Simulation summary

formula & space group & case & theory & remark & result & measured \\
\hline
SrNiSiN & P4/nmm & on the lattice of SrNiGeN & DFT-PBEsol & - & bulk resistivity at room temperature 48.7 micro-ohm cm & - \\
orthorhombic CClN & #59 & - & QSGW & - & calculated Eg 10.32 eV & - \\
trigonal CsNaMoCl₆ (cesium sodium molybdenum chloride) & #149 & +2.4% biaxial strain in the (0001) plane, other dimensions held & TASK & doubtful: the run may have ended in a false, metastable or unconverged electronic or spin state & mean density of states in a window of roughly ±0.2 eV centred on EF 0.876 states/eV per atom; spin polarization around the Fermi energy 100 %; max. atomic spin moment ms 1.924 Bohr magnetons & - \\
orthorhombic ordered TaAl₁.₅In₀.₅ & #69 & - & DFT-HSE06 & - & θD^el 302.9 K & - \\
cubic SrAl₂O₄ (strontium monoaluminate) & #227 & - & BLYP & - & directional harmonic mean hole mass ⟨1/mh*⟩⁻¹ 2.056 m_e & - \\
orthorhombic intermetallic VRh & #65 & - & DFT-PBEsol & - & lattice constant a 5.766 Å; b-axis length 6.617 Å; lattice parameter c 2.757 Å; D_calc 9.713 g/cm^3; mean NN distance 2.482 Å & - \\
orthorhombic YbWO₄ (ytterbium tungsten oxide) & #65 & - & PET-OMat-S (machine-learned potential) & - & atomic volume 13.1 Å³/atom & - \\
cubic ordered Sn₀.₅Ge₂.₅N₄ & #216 & - & DFT (LDA) & doubtful & directional harmonic mean hole mass ⟨1/mh*⟩⁻¹ 0.896 m_e & - \\
tetragonal SrPtMg₂Si (strontium platinum magnesium silicide) & #107 & - & HISS & - & calculated Eg 0.00 eV & - \\
2H-MoTe2 & P63/mmc & +1% uniaxial strain along [11-20], other dimensions held & r2SCAN+rVV10 & without LO-TO splitting & maximum zone-center phonon frequency (no LO-TO splitting) 291 1/cm & unstrained MoTe2 (P63/mmc): highest zone-centre phonon = 290 cm⁻¹ (micro-Raman) \\
orthorhombic PbSnO₃ (lead metastannate) & #63 & - & r2SCAN+rVV10 & - & atomic volume 13.9 Å³/atom & PbSnO3 (Fd-3m): volume = 15.39 Å³/atom (diffraction) \\
orthorhombic copper germanium selenide & - & +1% biaxial strain in the (010) plane & HSE12s & - & E(ε) − E(0) 1.569 meV per atom; direction-averaged in-plane stress σip (positive for tension) 1.141 GPa & - \\
hexagonal intermetallic Ta₃Ru₂In₃ & #189 & - & DFT-r2SCAN & doubtful & bulk resistivity at room temperature 280.2 micro-ohm cm & - \\
orthorhombic Au₃NbSe₂Te₂ & #35 & - & DFT-HSE06 & - & calculated Eg 1.41 eV & - \\
Sn3Ge8Si & P3m1 & - & GFN1-xTB (tight binding) & - & G_VRH 24.82 GPa; Young's modulus E in the Hill approximation 66.17 GPa; elastic modulus C11 98.79 GPa; elastic modulus C12 51.25 GPa; elastic modulus C13 42.32 GPa; elastic modulus C33 125.9 GPa & - \\
tetragonal Ca₄ZnSe₅ (calcium zinc selenide) & #119 & - & DFT-r2SCAN & - & lowest zone-centre optic mode frequency (negative when imaginary) 25.07 1/cm; mean high-frequency relative permittivity 4.143; zero-frequency electronic refractive index (directional average) 2.035; birefringence (ne − no) -0.040 & - \\